Simulation summary

magnesium copper nitride Mg2CuN2 [C2/m, No. 12] / r²SCAN / ρ 3.702 g cm⁻³ / nearest-neighbor distance averaged over all atoms 1.942 Å / cell parameter a 10.61 Å / length of lattice vector b 4.005 Å / unit cell dimension c 6.996 Å / conventional unit cell angle β 122.2 deg
W2RuNi intermetallic [P4/mmm, No. 123] / r²SCAN (remark: without LO-TO splitting) / top zone-centre optical mode 242 1/cm
VRuCu2 intermetallic [P4/mmm, No. 123] / SOGGA (remark: without LO-TO splitting) / top zone-centre optical mode 273 1/cm
strontium hafnium niobium oxide SrHfNb2O8 [C2/m, No. 12] / CHGNet 0.3.0+D3(BJ) (machine-learned potential) (remark: doubtful: it relaxed to a cell whose proportions differ from the given one's by over 8%) / bulk modulus 39 GPa
potassium yttrium bismuth sulfide K2YBiS4 [P2/m, No. 10], +0.75% [100] uniaxial strain / r²SCAN / E(ε) − E(0) 0.352 meV atom⁻¹ / uniaxial stress (tension positive) 0.567 GPa
sodium lead cadmium chloride Na2PbCdCl6 [R3, No. 146], +1% [1-100] uniaxial strain / r²SCAN / E(ε) − E(0) 0.195 meV atom⁻¹ / uniaxial stress (tension positive) 0.238 GPa
zirconium palladium arsenide Zr3Pd4As4 [I-42m, No. 121] / r²SCAN / E_form -0.83 eV atom⁻¹
SrMgZn5 [I-4m2] / OFR2 / density of states within about 0.2 eV of the Fermi energy 0.281 states/eV per atom
BaIr2Cu intermetallic [R3m, No. 160], (0001) plane strained biaxially by -3.6% / r²SCAN-L / calculated bandgap energy 0.00 eV
Ag3AsO4 [P-43n] / DFT-LDA / volume per atom 13.5 Å^3/atom [measured: volume = 14.31 Å³/atom (diffraction)]
PF3 [Ama2, No. 40], P = 1.5 GPa / r²SCAN+D3(BJ) (remark: without LO-TO splitting) / top zone-centre optical mode 845 1/cm
RbK2TlI4 [P2/m] / r²SCAN (remark: doubtful: two programs disagree under PBEsol) / hole effective mass mh* harmonically averaged over directions 2.079 mₑ
TiRhPt intermetallic [P6_3/mmc, No. 194] / HSE12s / bulk modulus 247 GPa
ordered PbSe0.25S0.5Te0.25 [C2/m, No. 12] / DFT-LDA (remark: doubtful: it includes the strain energy of another functional's geometry) / alloy formation enthalpy from the C2/m parent compounds Pb4S3Te and Pb4Se3Te -2.150 meV atom⁻¹
ordered Mg0.4Cd0.4Zn0.2Te [R3m, No. 160] / HSE12 / calculated direct gap Eg,dir 2.322 eV
PtNiCu2 intermetallic [I-4m2, No. 119] / EAM (force field) / lowest Γ-point phonon frequency excluding acoustic modes (imaginary reported as negative) 143.9 1/cm
Ga5N2Sb3 [R3m, No. 160] / BEEF-vdW / calculated bandgap energy 0.00 eV
YCu2Pb [Fm-3m] / DFT-LDA / density of states within about 0.2 eV of the Fermi energy 0.316 states/eV per atom / average Fermi velocity 8.828 10⁵ m/s / polycrystalline shear modulus in the Voigt-Reuss-Hill approximation 34.26 GPa / Hill-averaged Young's modulus 91.78 GPa / single-crystal elastic constant C11 126.7 GPa / single-crystal elastic constant C12 79.52 GPa
yttrium nickel germanide YNi2Ge [R-3m, No. 166] / GGA-PBEsol / density of states within about 0.2 eV of the Fermi energy 0.623 states/eV per atom / average Fermi velocity 5.087 10⁵ m/s / polycrystalline shear modulus in the Voigt-Reuss-Hill approximation 45.11 GPa / Hill-averaged Young's modulus 119.4 GPa / single-crystal elastic constant C11 234.6 GPa / single-crystal elastic constant C12 92.28 GPa
Hf2Mn3Ga intermetallic [R-3m, No. 166], +1% (0001) biaxial strain, out-of-plane dimension fixed / GGA-PBEsol (remark: without LO-TO splitting) / top zone-centre optical mode 341 1/cm
MoPt intermetallic [Pmma, No. 51] / PBEsol+DMFT / max. long-lived d moment (PM state) 0.097 μ_B / maximum equal-time d-shell moment 1.758 μ_B / QP mass enhancement 1.085
yttrium telluride Y4Te3 [R-3m, No. 166] / GGA-PBEsol / density of states within about 0.2 eV of the Fermi energy 0.626 states/eV per atom / polycrystalline shear modulus in the Voigt-Reuss-Hill approximation 28.44 GPa / Hill-averaged Young's modulus 73.66 GPa / single-crystal elastic constant C11 97.05 GPa / single-crystal elastic constant C12 26.54 GPa / single-crystal elastic constant C13 51.40 GPa
gallium aluminum arsenide GaAl6As7 [I-4m2, No. 119] / mTASK (remark: doubtful) / conduction-band effective mass 0.32 mₑ
cesium potassium gold chloride CsK3AuCl3 [Pm-3m, No. 221], +3% (111) biaxial strain, out-of-plane dimension fixed / GGA-PBEsol / calculated bandgap energy 3.72 eV
Mg2Cd4ZnTe7 [R3m] / r²SCAN / E_form -0.70 eV atom⁻¹
Sn2S3Se [P-1] / CHGNet 0.3.0+D3(BJ) (machine-learned potential) / lowest Γ-point phonon frequency excluding acoustic modes (imaginary reported as negative) 46.96 1/cm
tin aluminum niobium oxide Sn2AlNbO6 [Pmm2, No. 25] / r²SCAN+rVV10 (remark: doubtful) / hole effective mass mh* harmonically averaged over directions 0.469 mₑ
ordered GeS0.2Se0.6Te0.2 [R3m, No. 160], (0001) plane strained biaxially by +1% / r²SCAN / calculated direct gap Eg,dir 0.724 eV
Ta5C2Ge2Sn [R3m] / HSE / volume per atom 17.8 Å^3/atom
MgBeGe2As4 [I-42m, No. 121] / HSE / volume per atom 22.0 Å^3/atom
AcHgO6I [P312] / r²SCAN / lowest Γ-point phonon frequency excluding acoustic modes (imaginary reported as negative) -30.92 1/cm / average electronic part of the relative permittivity 3.831 / long-wavelength refractive index n∞ averaged over polarisation directions 1.957 / double refraction (ne − no) -0.146
SnZnCuAgTe4 [I-4, No. 82] / r²SCAN / lowest Γ-point phonon frequency excluding acoustic modes (imaginary reported as negative) 40.73 1/cm / average lattice thermal conductivity at 300 K 3.344 W/m·K / phonon thermal conductivity perpendicular to the c-axis at 300 K 3.524 W/m·K / lattice thermal conductivity parallel to c (300 K) 2.982 W/m·K / isotropic average of the lattice thermal conductivity tensor at 300 K in the absence of isotopic disorder 3.375 W/m·K